First-principles data

Compound, Space group, Case, Functional, Remark, Computed band gap [eV], experiment
ordered Ga₀.₇₅Al₀.₂₅P, "P4̄3m, #215", -, HSE06, -, 2.29, -
B₃ON₂F, "Cc, #9", -, DD-r2SCANH, -, 8.08, -
LiRhSn, Cmcm, -, PBEsol, -, 0.00, -
Zr₂PTe₂, "R3̄m, #166", -, r2SCAN+rVV10, -, 0.00, -
Ag₈Pt₄₂Ni₂₁Mg, "P3m1, #156", -, r2SCAN, -, 0.00, -
Zn₃₀OTe₂₄S₅, "P1, #1", -, HSEsol, -, 1.46, -
MgBa₂Te₃, "Pnma, #62", -, HSE06, -, 2.24, -
Al₂La₂CaLi₄N₆, "C2/m, #12", -, HSE06, -, 3.02, -
GdKO₂, "R3̄m, #166", -, HSE06, -, 5.37, -
double perovskite MoCaSr₂O₆, -, -, HSE06, -, 3.80, "optical gap 2.7 eV (at room temperature, from the onset of optical absorption)"
SmRbS₂, "R3̄m, #166", start: r²SCAN, GW (G₀W₀@r2SCAN), 4f levels left out, 4.01, -
Ga₃Li₃As₄O₁₂, "P2₁2₁2, #18", -, G0W0 with spin-orbit coupling, -, 6.38, -
La8AuGaAl6O24, P-1, -, r2SCANh, -, 2.06, -
BaPt2Sn, Pmmn, -, r2SCAN, -, 0.00, -
Cu₂BiSbS₄, "P2₁/c, #14", -, HSE06, -, 1.43, -
RhFe₃Zn₂O₈, "Cm, #8", -, r2SCAN+U, -, 1.32, -
Ga₁₆La₈O₃₅S, "Cm, #8", -, r2SCANh, -, 3.99, -
Bi₃YO₆, "C2, #5", -, r2SCAN, -, 2.54, -
LiB₃N, "P3̄m1, #164", -, r2SCAN, -, 2.58, -
BiIrMo3O12, P21/c, -, HSE06, -, 2.86, -
Mo2GeB2, Pmmn, -, r2SCAN, -, 0.00, -
ordered Rb₀.₅K₀.₅LiO, "C2/m, #12", -, HSE06, -, 4.10, -
NaAgMgGeO4, Pc, -, r2SCAN, -, 1.79, -
Be2GeCN4, I-4, -, evGW0, -, 5.42, -